SevenNet-0 (machine-learned potential) run on GaAlO3 [Cm] finished: volume = 13.6 Å³ per atom
PBEsol run on RbSc2Cl7 [Cmmm], -3% biaxial strain in the (001) plane finished: volume = 24.4 Å³ per atom
PET-OMAD-S (machine-learned potential) run on Mg3Zn3S5Se [P3m1] finished: volume = 21.4 Å³ per atom
LDA run on H5NCl2 [Imm2] finished: volume = 12.5 Å³ per atom
PET-OMat-S (machine-learned potential) run on Si10GeC [Cm] finished: volume = 18.7 Å³ per atom
HSE06 run on AuAg [Pmma] finished: volume = 17.6 Å³ per atom
PBEsol run on Ta3MoN4 [P-6m2] finished: volume = 10.4 Å³ per atom
r²SCAN+SOC run on Fr2Ag3I2Br3 [C2/m] finished: volume = 37.2 Å³ per atom
HSE06 run on Nb2Ru3Sn2 [R3m] finished: volume = 17.2 Å³ per atom
r²SCAN+rVV10 run on Ba2HfMnO6 [Fm-3m] (remark: not the ground state) finished: volume = 12.9 Å³ per atom
PET-MAD-S 1.6 (machine-learned potential) run on Pt6Cd3Ag [Pm] finished: volume = 16.5 Å³ per atom
r²SCAN+D3(BJ) run on BiSbTe2Br2 [Pm] finished: volume = 35.1 Å³ per atom
r²SCAN run on kesterite CZTS, +1.2% (001) biaxial strain finished: volume = 20.0 Å³ per atom; vs experiment: unstrained Cu2ZnSnS4 (I-4): volume = 20.02 Å³/atom (293 K, diffraction)
r²SCAN run on La6Cu3Ni [Amm2] finished: volume = 26.8 Å³ per atom
SevenNet-0 (machine-learned potential) run on CuAl2-type iron digermanide, +1.6% (110) biaxial strain finished: volume = 14.6 Å³ per atom
r²SCAN run on LiScSSe [Cc] finished: volume = 24.7 Å³ per atom